crystal, space group, case, functional, remark, result, experiment
RbKSn2O3, R-3m, "+1% biaxial strain in the (0001) plane, other dimensions held", LDA (VWN), -, computed band gap 0.98 eV, -
Ti2Ta2NbIr5, #123, -, SevenNet-0 (machine-learned potential), -, elastic constant C44 50.28 GPa; Poisson's ratio (Hill average) 0.422; longitudinal speed of sound in a polycrystal 4.412 km/s; transverse speed of sound in a polycrystal 1.618 km/s; elastic Debye temperature 218.0 K, -
GeSn2SiO8, #35, -, DFT-PBEsol, -, hole mass (harmonic mean over directions) 1.470 m_e, -
CoNiSi4, #12, +1.5% biaxial (001) strain at constant perpendicular cell length, DFT-PBEsol, doubtful, energy relative to the unstrained cell 7.015 meV/atom, -
VRuO4, Cmmm, +2.4% uniaxial strain along [001], CHGNet 0.3.0 (machine-learned potential), doubtful: it relaxed to a cell whose proportions differ from the given one's by over 8%, "energy relative to the unstrained cell 3.422 meV/atom; uniaxial stress, positive in tension 4.106 GPa", -
gamma-MoNi3, -, -, DFT-PBEsol, -, density 9.886 g/cm³; mean distance to the nearest neighbour 2.476 Å; lattice constant a 4.179 Å; lattice constant b 4.965 Å; lattice constant c 4.405 Å; mean distance from the Mo site to its 12 nearest neighbours 2.532 Å, "a = 4.228, b = 5.064, c = 4.448 Å (diffraction, on the paper's own axes)"
MnMg3SeTe3, #38, at 4 gigapascals, vdW-DF-cx, -, magnetic moment 0.62 μB per atom, -
Si2GeN4, #1, "under uniaxial strain of +1% in the [010] direction, other dimensions fixed", DFT-r2SCAN, without LO-TO splitting, highest zone-center phonon 1015 cm⁻¹, -